compound & space group & system & method & remark & result & expt. \\
\hline
rhombohedral ordered Cd0.75Hg0.25S & #160 & (11-20) in-plane biaxial strain of +3% & MN15 & - & theoretical direct gap E_g,dir 2.529 eV; median ħω of optical transitions 7.789 eV & - \\
Na2SiSe3 & Cmc21 & - & B1WC & - & theoretical direct gap E_g,dir 3.426 eV & - \\
rhombohedral Cd2Zn3Se3Te2 & #160 & - & evGW0@r²SCAN & - & theoretical direct gap E_g,dir 1.092 eV & - \\
rhombohedral As2O3 & #160 & uniaxial strain ε = -2% along [1-100] & GLLB-SC & - & theoretical direct gap E_g,dir 5.488 eV & unstrained As2O3 (monoclinic, P21/c): band gap 4.0 eV \\
tetragonal CaAl2Te4 & #97 & - & B1WC & - & theoretical direct gap E_g,dir 2.369 eV & - \\
Pb2CdBeSe4 & P3m1 & - & r²SCANh & - & theoretical direct gap E_g,dir 1.724 eV & - \\
trigonal Ba2CaS3 & #164 & - & r2SCAN meta-GGA & - & theoretical direct gap E_g,dir 2.825 eV & - \\
Sc2O3 & Pbca & +3.6% biaxial strain in the (100) plane & evGW0@r²SCAN & - & theoretical direct gap E_g,dir 6.516 eV & unstrained Sc2O3 (Ia-3): band gap 5.7 eV \\
tetragonal AgGaS2 & - & (110) in-plane biaxial strain of -1.6% & HSE06 hybrid DFT & - & theoretical direct gap E_g,dir 2.333 eV; hole effective mass (harmonic mean over directions) 0.583 m_e; mean in-plane stress (negative in compression) -1.707 GPa & unstrained AgGaS2 (chalcopyrite, I-42d): band gap 2.73 eV (300 K) \\
tetragonal Sn2Hg2ZnSe5 & #119 & - & HSE06 hybrid DFT & - & theoretical direct gap E_g,dir 0.902 eV & - \\
SrPbCl6 & R-3m & on the lattice of SrPtCl6 & HSE06+D3 & doubtful: it relaxed to a cell whose proportions differ from the given one's by over 8% & theoretical direct gap E_g,dir 2.319 eV; hole effective mass (harmonic mean over directions) 0.553 m_e & - \\
hexagonal Pb3S2Te & #186 & - & HSE06 hybrid DFT & - & theoretical direct gap E_g,dir 2.162 eV & - \\
orthorhombic InGaS3 & #36 & (010)-plane biaxial strain: +2.4%, cell clamped out of plane & r²SCAN+D3(BJ) & - & theoretical direct gap E_g,dir 2.045 eV & unstrained InGaS3 (P61): band gap 2.73 eV (imaging spectroscopic ellipsometry) \\
Cs3RhF6 & R-3 & - & TM & - & theoretical direct gap E_g,dir 2.601 eV & - \\
trigonal Ag3AlGa2S6 & #159 & uniaxial strain ε = +1.6% along [11-20] & DFT (PBEsol) & - & theoretical direct gap E_g,dir 1.171 eV & - \\
monoclinic Pb4SSe2Te & #12 & - & HSE06 hybrid DFT & - & theoretical direct gap E_g,dir 0.811 eV & - \\
rhombohedral CdGeO3 & #167 & in the ZnGeO3 lattice & HSE06 hybrid DFT & - & theoretical direct gap E_g,dir 3.868 eV & - \\
NaInSnTe4 & I-4 & - & DFT (PBEsol) & - & theoretical direct gap E_g,dir 1.257 eV & - \\
triclinic Cd8Mg2SeSTe8 & #1 & external pressure of 3 GPa & HSE06 hybrid DFT & - & theoretical direct gap E_g,dir 1.889 eV & - \\
orthorhombic PbHg2S2Se & #36 & - & TPSSh & - & theoretical direct gap E_g,dir 2.090 eV & - \\
orthorhombic La3NbO7 & #63 & - & DD-RSH-CAM+SOC & - & theoretical direct gap E_g,dir 5.504 eV & - \\
rhombohedral CsBrF6 & #166 & uniaxial strain ε = +3% along [0001] & r2SCAN meta-GGA & - & theoretical direct gap E_g,dir 4.166 eV & - \\
CoTeCl & C2/m & - & HSE06 hybrid DFT & - & theoretical direct gap E_g,dir 1.942 eV & - \\
orthorhombic AuNa2AsS4 & #31 & in the AgNa2AsS4 lattice & r2SCAN meta-GGA & - & theoretical direct gap E_g,dir 1.220 eV & - \\